Calculated properties

InTlAlAs3 [#8]
functional: PBE+D3(BJ)
E_form: -0.13 eV/atom

WGeSi [#107], external pressure of 6 GPa
functional: r2SCAN
calculated energy band gap: 0.00 eV

TlGaTe2, 2D sheet, in-plane uniaxial ε = +1.5%, ⊥ shortest lattice translation
functional: PBEsol
remark: doubtful
CBM depth below vacuum: 4.16 eV

Bi3SbTe6, sheet
functional: HSE06@PBE
CBM depth below vacuum: 4.13 eV

Ba4Ti2PtO10 [Cmce], +3% uniaxial strain along [010], other dimensions held
functional: HSE06
calculated energy band gap: 3.67 eV

ZnSe [#160]
functional: Stillinger-Weber (force field)
mean atomic volume: 22.8 Å^3/atom
observed: ZnSe (F-43m): volume 22.55 Å³/atom (diffraction)

Cu5FBr4 [#139], external pressure of 3 GPa
functional: r2SCAN
mean atomic volume: 17.8 Å^3/atom

Ca3Ag3AsP2 [#143]
functional: r2SCAN
volumetric mass density: 5.254 g/cm³
average nearest-neighbor distance ⟨dNN⟩: 2.774 Å
a-axis length: 7.091 Å
c: 8.429 Å

Bi6TeSe5 [#156]
functional: PBE+D3(BJ)
E_form: -0.31 eV/atom

TiHfCN [#123], (001)-plane biaxial strain: +2%
functional: PBE
DOS within ~0.2 eV of EF: 0.292 states/eV per atom
⟨vF⟩: 6.709 10⁵ m/s
total energy per atom referenced to zero strain: 16.47 meV/atom
average in-plane stress (σxx + σyy)/2 (tensile > 0): 11.26 GPa

In3PAsSb [#8]
functional: SevenNet-0 (machine-learned potential)
Debye temperature (elastic): 181.4 K

4H-Si [P63/mmc]
functional: B3LYP
calculated energy band gap: 1.83 eV
observed: Si (Fd-3m): band gap 1.1 eV (bulk)